An Au substitutional on Cu in hexagonal Zr$_5$CuPb$_3$ in P6$_3$/mcm (substituted fraction x = 1/4) was studied in PBE, where its lattice constant a equals 8.807 Å, its lattice constant c equals 5.974 Å, its mean distance from the doped site to its 8 nearest neighbours equals 2.854 Å and its change in volume per atom equals 0.817 %.
Within r2SCAN, Ba substituting for La in LaIr3B2 in P6/mmm (16.7% Ba) is found to have a lattice constant a of 5.693 Å, a lattice constant c of 2.980 Å, a mean distance from the doped site to its 20 nearest neighbours of 3.230 Å and a change in volume per atom of 0.049 %.
Within PBEsol, orthorhombic Ru$_3$Pt in Imm2 is found to have a lattice constant a of 2.712 Å, a lattice constant b of 8.623 Å, a lattice constant c of 4.695 Å, a density of 15.07 g/cm³, a mean distance to the nearest neighbour of 2.642 Å and a shortest distance between two atoms of 2.639 Å.
Within PBE, Mg2AuCu3 in R-3m (under -0.75% of biaxial strain in the (0001) plane ({111} on the underlying cubic axes)) is found to have a lattice constant a of 4.961 Å and a lattice constant c of 13.14 Å.
A Cu substitutional on Mg (site 1 of 3) in monoclinic Mg$_5$Zn$_2$O$_7$ in C2/m (with 20% copper) was studied in PBE, where its lattice constant a equals 10.07 Å, its lattice constant b equals 3.060 Å, its lattice constant c equals 8.948 Å, its mean distance from the doped site to its 6 nearest neighbours equals 2.171 Å and its change in volume per atom equals 0.656 %.
H substituting for O (next to 1 Cd and 3 In) in MgCdIn4O8 in F-43m (12.5% H) was studied in PBEsol, where its lattice constant a equals 9.142 Å, its mean distance from the doped site to its 4 nearest neighbours equals 2.250 Å and its change in volume per atom equals 1.757 %.
Within PBEsol, Ba2ZrSnO6 in P4/mmm is found to have a lattice constant a of 4.163 Å, a lattice constant c of 8.256 Å, a density of 6.737 g/cm³, a mean distance to the nearest neighbour of 2.237 Å and a mean distance from Ba to its 12 nearest neighbours of 2.936 Å.
trigonal In$_2$GaP$_3$ in P3m1 was studied in r2SCAN, where its lattice constant a equals 4.069 Å and its lattice constant c equals 9.995 Å.
Within PBE, orthorhombic Fe$_3$Pd in Cmmm is found to have a lattice constant a of 3.023 Å, a lattice constant b of 4.196 Å, a lattice constant c of 8.150 Å, a density of 8.800 g/cm³, a mean distance to the nearest neighbour of 2.487 Å and a shortest distance between two atoms of 2.455 Å.
Within PBEsol, a Ru substitutional on Ta (site 4 of 4) in monoclinic Ta$_5$NbN$_6$ in Cm (substituted fraction x = 1/10) is found to have a lattice constant a of 10.39 Å, a lattice constant b of 5.785 Å, a lattice constant c of 5.202 Å, a mean distance from the doped site to its 6 nearest neighbours of 2.289 Å and a change in volume per atom of 0.595 %.
A C substitutional on N (site 4 of 4) in α-trisilicon tetranitride (substituted fraction x = 1/16) was studied in PBEsol, where its lattice constant a equals 7.811 Å, its lattice constant c equals 5.639 Å, its mean distance from the doped site to its 3 nearest neighbours equals 1.813 Å and its change in volume per atom equals 1.024 %.
In experiments on Rh (Fm-3m), a = 3.803 Å (fcc) and the density is 12.41 g/cm³ (wrought metal). Within PBEsol, face-centered cubic elemental rhodium is found to have a lattice constant a of 3.791 Å, a density of 12.55 g/cm³, a mean distance to the nearest neighbour of 2.680 Å and a shortest distance between two atoms of 2.680 Å.
An As substitutional on Se (site 2 of 3) in trigonal Mo$_2$V$_2$S$_5$Se$_3$ in P3m1 (with 16.7% arsenic) was studied in PBE+D3(BJ), where its lattice constant a equals 3.188 Å, its lattice constant c equals 24.06 Å, its mean distance from the doped site to its 3 nearest neighbours equals 2.600 Å and its change in volume per atom equals -1.158 %.
Pr substituting for La in La2NP in R-3m (1 in 14) was studied in PBE, where its lattice constant a equals 3.974 Å, its lattice constant c equals 19.83 Å, its mean distance from the doped site to its 6 nearest neighbours equals 2.698 Å and its change in volume per atom equals -0.831 %.
Within PBE, Sb substituting for Co in CoGa2O4 in I41/amd (1 in 4) is found to have a lattice constant a of 6.077 Å, a lattice constant c of 8.558 Å, a mean distance from the doped site to its 4 nearest neighbours of 2.150 Å and a change in volume per atom of 4.836 %.
A Cu substitutional on Co (6-fold site) in tetragonal nonacobalt octasulfide in I4/mmm (substituted fraction x = 1/18) was studied in r2SCAN, where its lattice constant a equals 6.937 Å, its lattice constant c equals 9.794 Å, its mean distance from the doped site to its 6 nearest neighbours equals 2.429 Å and its change in volume per atom equals 2.691 %.
Within PBE, tetragonal W$_3$MoO$_{12}$ in P4mm is found to have a lattice constant a of 5.348 Å and a lattice constant c of 8.047 Å.
Within PBE, tetragonal Pd$_8$PI in P-4 is found to have a lattice constant a of 5.303 Å, a lattice constant c of 5.889 Å, a density of 10.12 g/cm³, a mean distance to the nearest neighbour of 2.409 Å and a mean distance from P to its 8 nearest neighbours of 2.386 Å.
monoclinic Si$_8$Ge$_7$Sn in Cm was studied in PBE, where its lattice constant a equals 6.931 Å, its lattice constant b equals 4.001 Å and its lattice constant c equals 26.24 Å.
orthorhombic Hg$_2$Zn$_3$S$_4$Se in Imm2 was studied in PBEsol, where its lattice constant a equals 3.940 Å, its lattice constant b equals 3.961 Å, its lattice constant c equals 28.42 Å, its density equals 6.024 g/cm³, its mean distance to the nearest neighbour equals 2.388 Å and its shortest distance between two atoms equals 2.336 Å.
Within r2SCAN, a Mn substitutional on Mg (site 1 of 2) in monoclinic MgZnO$_2$ in Cm (substituted fraction x = 1/9) is found to have a lattice constant a of 5.644 Å, a lattice constant b of 9.776 Å, a lattice constant c of 5.178 Å, a mean distance from the doped site to its 4 nearest neighbours of 2.041 Å and a change in volume per atom of 0.719 %.
monoclinic In$_2$Ga$_3$As$_4$Sb in Cm was studied in PBEsol, where its lattice constant a equals 13.88 Å, its lattice constant b equals 4.195 Å, its lattice constant c equals 10.27 Å, its density equals 5.484 g/cm³, its mean distance to the nearest neighbour equals 2.511 Å and its β of the conventional cell equals 119.4 °.
A Cd substitutional on Ag in cubic Cu$_3$AgI$_4$ in P-43m (substituted fraction x = 1/4) was studied in PBEsol, where its lattice constant a equals 6.133 Å, its mean distance from the doped site to its 4 nearest neighbours equals 2.967 Å and its change in volume per atom equals 1.820 %.
Br substituting for Se (site 1 of 4) in a sheet of Sb3GaSe4Te2 (1 in 8) was studied in PBE (remark: doubtful: the k-mesh, or the interpolation on it, may be too coarse), where its lattice constant a equals 4.172 Å, its lattice constant b equals 6.759 Å, its height between the outermost atoms equals 8.306 Å and its change in area per atom equals 1.851 %.
Within PBEsol, Cr substituting for W in WMoCuAl5 in P4/mmm (1 in 4) is found to have a lattice constant a of 3.747 Å, a lattice constant c of 8.155 Å, a mean distance from the doped site to its 12 nearest neighbours of 2.754 Å and a change in volume per atom of -0.724 %.
In the lab, SiC (P63mc) shows a = 3.081, c = 10.085 Å (4H). 4H-carborundum in P6$_3$mc was studied in PBEsol, where its lattice constant a equals 3.080 Å and its lattice constant c equals 10.08 Å.
A Sn substitutional on Ga in rhombohedral Sc$_2$InGaO$_6$ in R3 (substituted fraction x = 1/4) was studied in PBE, where its lattice constant a equals 5.383 Å, its lattice constant c equals 14.43 Å, its mean distance from the doped site to its 6 nearest neighbours equals 2.134 Å and its change in volume per atom equals 2.397 %.
Al substituting for Ga in Nb2GaC MAX phase in P63/mmc (12.5% Al) was studied in PBE, where its lattice constant a equals 3.138 Å, its lattice constant c equals 13.65 Å, its mean distance from the doped site to its 12 nearest neighbours equals 2.995 Å and its change in volume per atom equals 0.067 %.
In the lab, Au (Fm-3m) shows a = 4.07 Å (cubic). Within PBEsol, Au in Fm-3m is found to have a lattice constant a of 4.080 Å.
A sheet of niobium(IV) sulfide was studied in PBE, where its lattice constant a equals 3.342 Å and its height between the outermost atoms equals 3.124 Å.
Within PBE+D3(BJ), rhombohedral AuInSe$_2$ in R3m is found to have a lattice constant a of 4.331 Å, a lattice constant c of 20.49 Å, a density of 7.029 g/cm³, a mean distance to the nearest neighbour of 2.581 Å and a mean spacing of the layers of 6.831 Å.
Within PBEsol, a Si substitutional on In (site 2 of 3) in rhombohedral GaIn$_3$O$_6$ in R3 (substituted fraction x = 1/12) is found to have a lattice constant a of 5.354 Å, a lattice constant c of 14.19 Å, a mean distance from the doped site to its 6 nearest neighbours of 1.859 Å and a change in volume per atom of -1.439 %.